Calculated properties

formula	symmetry	lab value	functional	cell volume per atom [A^3/atom]
Pt5NiGe2Si	Pm	-	GGA-PBE	15
Co	Im-3m	Co (Fm-3m): volume 11.13 Å³/atom (291 K, diffraction)	GGA-PBEsol	11